orthorhombic Mn2IrCu intermetallic [Pmmm, no. 47] (-1.2% strain applied along the [100] axis) was studied in PET-OMat-S (machine-learned potential), where its cell volume per atom equals 12.7 Å^3/atom. Within PET-OMat-S (machine-learned potential), cubic In2Sn intermetallic [Fm-3m, no. 225] is found to have a cell volume per atom of 32.1 Å^3/atom. CaCoNiAs2 [I-4m2] was studied in MACE-MPA-0 (machine-learned potential), where its cell volume per atom equals 16.6 Å^3/atom. Within rev-vdW-DF2, ScAlBN3 [P3m1] is found to have a cell volume per atom of 9.6 Å^3/atom. Measurements on NaAuF4 (I4/mcm) find a volume of 13.90 Å³/atom (diffraction). tetragonal sodium gold fluoride (NaAuF4) [I4/mcm, no. 140] was studied in DFT (PBE), where its cell volume per atom equals 15.0 Å^3/atom. hexagonal BeGa intermetallic [P-6m2, no. 187] (at p = 8 GPa) was studied in r2SCAN+D3(BJ), where its cell volume per atom equals 11.8 Å^3/atom. Experiment gives MgTe (P63mc) a volume of 33.00 Å³/atom (diffraction). cubic magnesium telluride (MgTe) [F-43m, no. 216] was studied in DFT (PBEsol), where its cell volume per atom equals 33.4 Å^3/atom. cubic Ga4SbN3 [P-43m, no. 215] was studied in SCAN, where its cell volume per atom equals 15.1 Å^3/atom. When K3NaS2O8 (P-3m1) at ambient pressure is measured, the volume is 14.59 Å³/atom (diffraction). Within PET-MAD-S 1.6 (machine-learned potential), aphthitalite (K3NaS2O8) (at p = 7.5 GPa) is found to have a cell volume per atom of 12.6 Å^3/atom. Experiment gives KMnF3 (Pm-3m) a volume of 14.65 Å³/atom (293 K, diffraction). Within DFT (PBEsol), cubic KMnF3 (remark: not the ground state) is found to have a cell volume per atom of 14.8 Å^3/atom. As measured, CsICl2 (R-3m) has a volume of 35.27 Å³/atom (diffraction). Within MACE-MPA-0 (machine-learned potential), CsICl2 [R-3m] is found to have a cell volume per atom of 39.1 Å^3/atom. orthorhombic Ru3Co5 intermetallic [Pmm2, no. 25] (-1.5% (010) biaxial strain) was studied in MACE-MPA-0 (machine-learned potential), where its cell volume per atom equals 11.9 Å^3/atom. cubic RhCoAl2 intermetallic [Fm-3m, no. 225] was studied in DFT-LDA, where its cell volume per atom equals 12.0 Å^3/atom. Al2PSb [P-4m2] was studied in SevenNet-0 (machine-learned potential), where its cell volume per atom equals 24.8 Å^3/atom. monoclinic Ge4P2BrI [Cm, no. 8] was studied in PET-MAD-S 1.6 (machine-learned potential), where its cell volume per atom equals 23.6 Å^3/atom. In the lab, unstrained KPd2O3 (R-3m) shows a volume of 16.66 Å³/atom (293 K, diffraction). rhombohedral potassium palladium oxide (KPd2O3) [R-3m, no. 166] (+0.5% (0001) biaxial strain) was studied in PET-OMat-S (machine-learned potential), where its cell volume per atom equals 17.4 Å^3/atom.